DFT results

| Crystal | Space group | System | Functional | Remark | Result | experiment |
|---|---|---|---|---|---|---|
| cubic lithium hexahydridoplatinate(IV) | No. 225 | (111)-oriented surface, d_slab = 3.8 Å | r2SCAN meta-GGA | - | valence band maximum below the vacuum level 6.51 eV | - |
| orthorhombic ZnCd₃O₄ | No. 65 | neutral missing O atom (next to 4 Cd and 2 Zn), 32-site supercell, all Δμ = 0 relative to the elemental phases | r2SCAN meta-GGA | - | energy of formation 3.19 eV | - |
| tetragonal PdCo₂Fe₃ | No. 123 | (101)-oriented surface, d_slab = 10.4 Å | EAM (force field) | - | surface formation energy 1.90 J/m^2 | - |
| SiAsS | - | neutral Si vacancy in a sheet, 36-atom cell, from the pure elements | MACE-MPA-0 (machine-learned potential) | - | energy of formation 2.17 eV | - |
| rhombohedral TaAlPb₂O₆ | No. 148 | neutral Ta antisite on the Pb site, supercell size: 40 atoms | BLYP | - | computed largest energy gap near the Fermi level 2.559 eV; computed HOMO-LUMO gap 0.031 eV | - |
| W2Se3Te | Pm | sheet, 1 layer | HSE06+D3(BJ) | doubtful | computed band-gap energy 0.41 eV | - |
| rhombohedral SnPb₃S₄ | No. 166 | neutral interstitial Sn, 32-site supercell, all Δμ = 0 relative to the elemental phases | r²SCAN+rVV10 | doubtful: it includes the strain energy of another functional's geometry | energy of formation 2.73 eV | - |
| rhombohedral Al₈TiHf₃ | No. 160 | substitutional Sc impurity at the Ti site, on 1 of 4 sublattice sites | r2SCAN meta-GGA | - | average DOS within approximately ±0.4 eV of the Fermi level 0.354 states/eV per atom | - |
| L10 CuAu | No. 123 | - | SevenNet-0 (machine-learned potential) | - | formation enthalpy -0.05 eV/atom | formation enthalpy -18 kJ/mol, or -0.0932 eV per atom (at 320 K, by liquid tin solution calorimetry) |
| monoclinic Cs₂SiH₂F₄ | No. 12 | - | N12-SX | - | computed minimum direct band gap 7.429 eV | - |
| orthorhombic Al₃CuCoRh | No. 38 | (010)-oriented surface, d_slab = 6.2 Å | r2SCAN meta-GGA | - | average DOS within approximately ±0.2 eV of the Fermi level 0.382 states/eV per atom | - |
| cubic SnRuMn₂ | No. 216 | - | PBEsol+DMFT | - | maximum PM-phase persistent d-shell moment 3.264 μ_B; instantaneous d-shell moment (maximum over sites) 3.484 μ_B | - |
| rhombohedral barium cerium oxide | No. 167 | (112̄0)-oriented surface, d_slab = 12.5 Å | DFT (PBEsol) | - | valence band maximum below the vacuum level 5.00 eV | - |
| orthorhombic Co₇Rh₃ | No. 38 | (110)-oriented surface, d_slab = 7.8 Å | DFT-LDA | - | average DOS within approximately ±0.2 eV of the Fermi level 1.340 states/eV per atom; DOS spin polarization near E_F -38.21 %; largest atomic spin magnetic moment 1.958 μ_B | - |
| orthorhombic AlAu₅Pd₆ | No. 71 | (001)-oriented surface, d_slab = 18.7 Å | r2SCAN meta-GGA | - | nearest-neighbor distance averaged over all atoms 2.646 angstrom; z_max − z_min of the slab's atomic positions 17.48 angstrom; shortest interatomic distance 2.512 angstrom | - |
| tetragonal Al₂MgGeN₄ | No. 121 | - | r2SCAN meta-GGA | - | computed largest energy gap near the Fermi level 3.949 eV; computed HOMO-LUMO gap 3.949 eV | - |
| tetragonal PdRh₂ | No. 139 | substitutional Ru impurity at the Rh site, on 1 of 18 sublattice sites | PET-OMat-S (machine-learned potential) | - | ΔE_sub 0.04 eV | - |
| cubic In₂Sc₆N | No. 225 | neutral interstitial In, supercell size: 36 atoms | optB88-vdW | - | average DOS within approximately ±0.4 eV of the Fermi level 0.926 states/eV per atom | - |
| tetragonal AlPt₅Si | No. 123 | neutral Pt antisite on the Al site, 28-site supercell, all Δμ = 0 relative to the elemental phases | HSE06 hybrid DFT | doubtful: it includes the strain energy of another functional's geometry | energy of formation 3.70 eV | - |
| tetragonal GaAuMg₂Sr | No. 107 | (100)-oriented surface, d_slab = 8.9 Å | DFT-LDA | doubtful: it includes the strain energy of another functional's geometry | surface formation energy 0.91 J/m^2 | - |
| Cu2InAlTe4 | I-42m | - | Hartree-Fock | - | atomic volume 33.0 Å³/atom | - |
| Sn₃GaSc₂ | - | (001)-oriented film, thickness: approx. 8 Å, indexing: ordered cell, substitution: Zn for outermost Sn | DFT-LDA | - | WF 3.46 eV | - |
| orthorhombic AlGa₂N₂P | No. 44 | (100)-oriented surface, d_slab = 6.8 Å | HISS | - | valence band maximum below the vacuum level 6.47 eV | - |
| hexagonal AlPdLu | No. 189 | (101̄0)-oriented surface, d_slab = 18.6 Å | r2SCAN meta-GGA | - | average DOS within approximately ±0.2 eV of the Fermi level 0.622 states/eV per atom | - |
| tetragonal NiZrGe₂ | No. 129 | neutral Zr antisite on the Ni site, 32-site supercell, all Δμ = 0 relative to the elemental phases | HSE06 hybrid DFT | doubtful: it includes the strain energy of another functional's geometry | energy of formation 0.77 eV | - |
| rhombohedral AgPt₃ | No. 166 | (112̄0)-oriented surface, d_slab = 8.3 Å | DFT (PBEsol) | - | average DOS within approximately ±0.2 eV of the Fermi level 1.537 states/eV per atom | - |
| monoclinic Ca₃Sr₂Ba₄ | No. 12 | (010)-oriented surface, d_slab = 9.3 Å | HISS | - | computed band-gap energy 0.00 eV | - |
| O3-sodium titanium disulfide | - | - | HSE06 hybrid DFT | - | computed band-gap energy 0.00 eV | - |
| Mg2AuZn3 | R-3m | Cu substituting for Mg, 1 in 8 | HSE06 hybrid DFT | doubtful: it includes the strain energy of another functional's geometry | ΔE_sub 0.54 eV | - |
| monoclinic Sb₆SeTe₈ | No. 12 | 2D form, number of layers: 2 | rev-vdW-DF2 | - | E_vac − E_CBM 4.48 eV | - |
| tetragonal Sn₃Pd₄SrBa₂ | No. 115 | neutral missing Ba atom, supercell size: 30 atoms | r2SCAN meta-GGA | - | average DOS within approximately ±0.4 eV of the Fermi level 0.527 states/eV per atom | - |
| tetragonal Ni₃Pt₄Fe | No. 139 | - | PET-OMat-S (machine-learned potential) | - | second-order elastic constant C44 113.0 GPa; Hill-averaged Poisson ratio 0.201; polycrystalline P-wave velocity 3.924 km/s; shear sound speed (polycrystalline) 2.400 km/s; elastic-constant Debye temperature T_D 332.1 K | - |